| Crystal | Space group | System | Method | Remark | Calculated band-gap energy [eV] | measured |
|---|---|---|---|---|---|---|
| Ge9 Si1 | Cm | - | HSE03 | - | 0.80 | - |
| Li1 Na1 S1 | F4̄3m | - | PBE+D3(BJ) | - | 3.34 | - |
| Cd2 Hg3 Se2 Te3(010) | Cm | 4.6 Å slab | DFT (PBE) | - | 1.46 | - |
| In2GaAsP2 | Cc | (010) surface, 18.5 Å film | HSEsol | - | 1.62 | - |
| As3 Ga2 In1(112̄0) | P3m1 | 4.1 Å slab | DFT (PBEsol) | - | 1.54 | - |
| tungsten trisulfide | P4/ncc | isolated sheet, thickness of 2 layers | PBE+rVV10L | - | 1.08 | - |
| monoclinic gallium(III) selenide(010) | - | 5.8 Å slab | PBE0@PBE | - | 2.99 | bulk Ga2Se3 (β, Cc): band gap 2.04 eV (77 K, indirect, electroabsorption) |
| zirconium titanate(010) | P2₁2₁2 | 12.8 Å slab | HSE03 | - | 4.00 | bulk ZrTiO4 (alloy, Pbcn): band gap 3.65 eV (diffuse reflectance at room temperature) |
| SrPbHfTiO6 | Pmmm | - | revPBE | - | 2.31 | - |
| S4 Sn1 Zr1 | P2/m | isolated sheet, thickness of 3 layers | DFT-LDA | doubtful: the gap is so narrow that the bands may be crossed or inverted | 0.02 | - |
| silica | P2₁ | - | DFT (PBE) | - | 5.46 | SiO2 (phase not stated): band gap 8.8 eV |
| Al1 Ga1 P1 Sb1(112̄0) | R3m | 8.3 Å slab | HSE06@PBE | - | 1.50 | - |